crystal  space group  system  measured  functional  remark  result
NiCr2SiO6  P-1  -  -  r²SCAN+U  -  atomic volume 10.0 Å3/atom
FeInMgS$_4$  P3m1, trigonal  -  -  r²SCAN, by a search for non-collinear orders  -  net moment μ$_{net}$ with unconstrained spin directions 0.00 μB per formula unit
Cl$_6$MoV  F222, orthorhombic  -  -  r²SCAN+U+rVV10  -  transport spin polarization for the optimal current direction 0.0 %; maximal altermagnetic spin-splitting energy 0.00 eV; mean altermagnetic band splitting 0.000 eV; energy by which the lowest altermagnetic ordering is favored over its best non-AM competitor -0.9 meV per magnetic atom
La$_5$NiPb$_3$  P6$_3$/mcm, hexagonal  -  -  DFT (PBE)  -  formation energy from the elements -0.54 eV/atom
BBa$_3$O$_6$V  P2$_1$, monoclinic  -  -  r2SCAN meta-GGA  -  net spin moment 0.00 Bohr magnetons per atom
HgRb$_2$SnTe$_4$  I$\bar{4}$2m, tetragonal  -  -  HSE06 hybrid DFT  -  computed minimum direct band gap 1.58 eV
Br$_6$C$_{16}$PdRb$_4$  Cm, monoclinic  -  -  r²SCAN+rVV10  -  G 35 GPa; Young's modulus (Y) 86 GPa
Ta3V2Si3  P63/mcm  -  -  DFT (PBE)  -  atomic volume 14.7 Å3/atom
IKNiO$_6$  P312, trigonal  -  -  HSE06 hybrid DFT  -  computed bandgap 3.28 eV
Fe$_2$H$_4$Zr  I4$_1$/a, tetragonal  -  -  r2SCAN meta-GGA  -  atomic volume 8.0 Å3/atom
Cs2NiSb2  P3121  -  -  HSE06 hybrid DFT  -  computed minimum direct band gap 0.47 eV
F$_4$LiMo  Cmmm, orthorhombic  -  -  HSE06 hybrid DFT  -  net spin moment 0.00 Bohr magnetons per atom
AgBiOSe  P4/nmm  -  -  r²SCAN+rVV10  -  atomic volume 18.7 Å3/atom
Au$_5$Rb  P6/mmm, hexagonal  -  -  r2SCAN meta-GGA  -  net spin moment 0.00 Bohr magnetons per atom
RbSe$_2$Yb  R$\bar{3}$m, rhombohedral  -  -  r2SCAN meta-GGA  -  largest atomic magnetic moment 0.67 μ_B; μ_0M_s 0.00 T; magnitude of the spin polarisation of the Fermi-level density of states 0.0 %; E(lowest non-FM order) − E(FM) -3 meV per magnetic atom
CO$_2$  Cmce, orthorhombic  -  CO2 (Pa-3): volume 14.82 Å³/atom (150 K, diffraction)  r²SCAN+rVV10  -  atomic volume 13.5 Å3/atom
BiLuSe$_3$  C2/m, monoclinic  -  -  DD-r²SCANH with spin-orbit coupling  -  computed bandgap 1.41 eV
LaLiO$_4$Ti  P4/nmm, tetragonal  -  -  HSE06 hybrid DFT  -  computed bandgap 4.06 eV
BFe$_4$N$_5$  I$\bar{4}$, tetragonal  -  -  r2SCAN meta-GGA  -  largest atomic magnetic moment 3.11 μ_B; μ_0M_s 0.00 T; E(lowest non-FM order) − E(FM) -580 meV per magnetic atom
tetragonal Mn2Sb  P4/nmm  -  -  r²SCAN with spin-orbit coupling in second variation  -  orbital magnetic moment of the most magnetic atom (r2SCAN) 0.014 μ_B
ClFeO  Pmmn, orthorhombic  double counting: following, kelvin: 600  -  PBEsol+DMFT at 600 K  -  magnetic-ion share of the DOS at whichever edge of that gap has the smaller share 37 %
BaF$_4$Ni  R3m, rhombohedral  -  -  r2SCAN meta-GGA  the magnetic order is undecided  net spin moment 0.11 Bohr magnetons per atom
NaOsO3  R-3c  -  NaOsO3 (perovskite, Pnma): ordered moment 1 μB (for Os)  r2SCAN meta-GGA  -  largest atomic magnetic moment 1.02 μ_B; μ_0M_s 0.00 T; E(lowest non-FM order) − E(FM) -213 meV per magnetic atom
FeKO$_2$  Pna2$_1$, orthorhombic  element: K  -  a learned potential, harmonic, on a structure that the potential relaxed and DFT didn't  -  lowest Γ-point optical phonon frequency from a machine-learned potential (negative if imaginary) 67 cm-1; highest Γ-point phonon frequency without LO-TO splitting (machine-learning potential) 775 cm-1; lowest cell-doubling zone-boundary phonon frequency (MLIP, imaginary modes shown as negative) 25 cm-1; MLIP minimum phonon frequency ω$_{min}$ (negative if imaginary, otherwise 0) 0 cm-1; MLIP maximum phonon frequency 775 cm-1; average phonon frequency from a machine-learning interatomic potential 297 cm-1